Experiment gives InN (F-43m) a highest zone-centre phonon of 457 cm⁻¹ (film, Raman scattering). At the AM05 level, indium mononitride (InN) (-1.5% [0001] uniaxial strain) (remark: without LO-TO splitting) shows a top zone-centre optical mode of 563 cm^-1. According to r2SCAN, Mn<sub>5</sub>Na<sub>7</sub>O<sub>12</sub> [C2] has a largest local spin magnetic moment μ<sub>spin</sub> of 3.830 μ_B. According to PBE, MoNbAl4 [P2] (at 10 GPa) has a DOS near E<sub>F</sub> (about ±0.4 eV) of 0.737 states/eV per atom. According to PBE, HfZrGe2O8 [I-4] (-0.5% uniaxial strain along [110]) has a c-axis length of 10.66 Å, a ρ<sub>calc</sub> of 7.066 g/cm^3, a nearest-neighbor distance averaged over all atoms of 1.851 Å, a minimum distance from Hf to its nearest neighbors of 2.127 Å, a longest Hf bond length in the first coordination shell of 2.277 Å and a ⟨ε<sub>⊥</sub>⟩ of 0.164 %. According to MACE-MPA-0 (machine-learned potential), Ag<sub>7</sub>Li [Fm-3m] has a heat of formation of -0.07 eV/atom. At the PET-MAD-S 1.6 (machine-learned potential) level, GeO<sub>8</sub>Si<sub>3</sub> [C2/m] (+3% biaxial strain in (100), no Poisson relaxation) shows an E<sub>strain</sub> of 31.37 meV per atom and an average in-plane stress (tensile positive) of 19.29 GPa. At the revPBE level, a 2D sheet of BiNbS<sub>2</sub>Se<sub>2</sub> (strained +3% along both in-plane axes) (remark: doubtful) shows a valence band maximum below the vacuum level of 5.90 eV. Experimentally, TiO2 (phase not stated) has a band gap of 3.2 eV (pure). According to HSE06, TiO2 [P42/nmc] has a computed bandgap energy of 3.97 eV. According to vdW-DF2, dichromium pentafluoride (Cr<sub>2</sub>F<sub>5</sub>) [C2/c] (spins antiparallel between neighbouring (110) planes) has a total magnetic moment per atom of 0.00 Bohr magnetons per atom. Experimentally, LaAs (Fm-3m) has a volume of 28.72 Å³/atom (diffraction). According to PBEsol, lanthanum monoarsenide (LaAs) [P6<sub>3</sub>/mmc] (wurtzite starting geometry) has a volume of 34.8 Å³ per atom. At the PET-OMat-S (machine-learned potential) level, Hg2BeTe3 [Imm2] shows a bulk modulus of 39 GPa. According to LDA (VWN), FeGeNi<sub>2</sub> [P4/mmm] (remark: not the ground state) has a DOS near E<sub>F</sub> (about ±0.2 eV) of 0.857 states/eV per atom, an average Fermi velocity of 1.801 10⁵ m/s, a spin polarization near E<sub>F</sub> of -72.07 % and a largest local spin magnetic moment μ<sub>spin</sub> of 1.953 μ_B. According to HSE06, F<sub>8</sub>MgMn<sub>3</sub> [Immm] has a computed bandgap energy of 4.93 eV. According to HSE06, a sheet of AuBr has an electron affinity of 5.34 eV. At the PET-MAD-S 1.6 (machine-learned potential) level, CdHgS2 [P3m1] (+2.4% biaxial strain in the (10-10) plane) shows an E<sub>strain</sub> of 6.628 meV per atom and an average in-plane stress (tensile positive) of 1.728 GPa. When C (diamond, Fd-3m) is measured, the shear modulus is 535 GPa (isotropic average) and the Young's modulus is 1100 GPa (approximate value). At the rVV10 level, rhombohedral graphite (carbon) [R-3m] (starting from the C2/m structure) shows an isotropic shear modulus μ (Hill approximation) of 113.0 GPa, an aggregate Young's modulus Y (VRH) of 273.2 GPa, an elastic stiffness coefficient c<sub>11</sub> of 1037 GPa, an elastic stiffness coefficient c<sub>12</sub> of 182.0 GPa, an elastic stiffness coefficient c<sub>13</sub> of -4.07 GPa and an elastic stiffness coefficient c<sub>33</sub> of 42.20 GPa. According to PBE, cubic scandium(III) nitride (-0.8% [110] uniaxial strain) has a DOS near E<sub>F</sub> (about ±0.2 eV) of 0.022 states/eV per atom, an E<sub>strain</sub> of 0.937 meV per atom and a tension-positive uniaxial stress of -3.070 GPa. At the PBE level, NbRu<sub>2</sub>Ti [P4/mmm] (+1.2% [110]/[001] shear strain) shows a DOS near E<sub>F</sub> (about ±0.2 eV) of 0.806 states/eV per atom, an average Fermi velocity of 3.270 10⁵ m/s, an E<sub>strain</sub> of 0.567 meV per atom and a stress in shear of 1.025 GPa. According to PBE, YSc2InN4 [Cccm] has a directionally averaged hole effective mass (harmonic mean) of 0.369 mₑ. According to vdW-DF-cx, CCdFKO<sub>3</sub> [P-6m2] (remark: doubtful) has a directionally averaged hole effective mass (harmonic mean) of 5.452 mₑ. At the PBEsol level, Co<sub>2</sub>RhTa [P4/mmm] ((100) biaxial strain, ε = -0.75%) shows a lowest zone-centre optic mode frequency (negative when imaginary) of 142.6 cm^-1. At the PET-OMat-S+D3(BJ) (machine-learned potential) level, Se<sub>5</sub>Te<sub>3</sub>W<sub>4</sub> [P3m1] (-1.5% [1-100] uniaxial strain) shows an E<sub>strain</sub> of 2.294 meV per atom and a tension-positive uniaxial stress of -2.327 GPa. At the PBEsol level, PtRu<sub>3</sub> [Pmm2] (+0.8% [010] uniaxial strain) shows a computed bandgap energy of 0.00 eV. At the EAM (force field) level, CoFe [R-3m] shows an energy difference ΔE with respect to the Pmm2 phase of 35.68 meV per atom. At the PBEsol level, NSn<sub>2</sub> [I4<sub>1</sub>/amd] shows a volume of 18.0 Å³ per atom. According to PBE+D3(BJ), Mo<sub>2</sub>SSe<sub>2</sub>Te [P3m1] has a volume of 20.1 Å³ per atom. According to GFN1-xTB (tight binding), spinel trisilicon tetranitride ((001) biaxial strain, ε = +0.5%) has an E<sub>strain</sub> of 0.720 meV per atom and an average in-plane stress (tensile positive) of 2.540 GPa. At the MACE-MPA-0 (machine-learned potential) level, Ba<sub>2</sub>BiO<sub>6</sub>Ta [Amm2] shows a volume of 17.3 Å³ per atom. According to PW91, La<sub>2</sub>O<sub>6</sub>ScTi [P4/mmm] (remark: doubtful: it includes the strain energy of another functional's geometry) has a heat of formation of -3.50 eV/atom. At the r2SCAN level, TaIrCoAl [P4mm] shows a DOS near E<sub>F</sub> (about ±0.2 eV) of 0.573 states/eV per atom and an average Fermi velocity of 4.722 10⁵ m/s. According to PBE, a 2D sheet of BiO<sub>2</sub>Se<sub>2</sub>Ta has a DOS near E<sub>F</sub> (about ±0.2 eV) of 0.236 states/eV per atom. According to r2SCAN, La<sub>2</sub>O<sub>6</sub>W [I-42m] (remark: doubtful) has an effective mass of electrons of 4.12 mₑ.